Computed values

| crystal | symmetry | theory | mean atomic volume [Å3/atom] | observed |
|---|---|---|---|---|
| Rb3TaO4 (rubidium tantalum oxide) | No. 62 | r2SCAN+rVV10 | 23.8 | - |
| BiInSe2S | R3m | HSE06+D3 | 24.6 | - |
| intermetallic Zr4NbZn3 | No. 229 | r2SCAN | 18.9 | - |
| RuSb3 (ruthenium antimonide) | No. 204 | r2SCAN | 25.4 | - |
| BaCO3 | R-3c | r2SCAN+rVV10 | 16.8 | BaCO3 (Pnma): volume = 15.19 Å³/atom (diffraction) |
| HfZrAs (hafnium zirconium arsenide) | No. 139 | r2SCAN | 19.5 | - |
| rubidium tantalate | No. 160 | r2SCAN | 13.3 | RbTaO3 (C2/m): volume = 16.53 Å³/atom (diffraction) |
| Pb3UO6 (lead uranium oxide) | No. 62 | r2SCAN | 17.6 | volume = 17.39 Å³/atom (diffraction) |
| As2 Cl9 Rb3 | No. 164 | r2SCAN+rVV10 | 27.6 | - |
| cadmium tin phosphide chalcopyrite | - | HSE06+D3 | 24.5 | - |
| Rb2LiAlH6 (rubidium lithium aluminum hydride) | No. 225 | rev-vdW-DF2 | 13.0 | - |
| KNaH2 | I41/amd | rev-vdW-DF2 | 18.2 | - |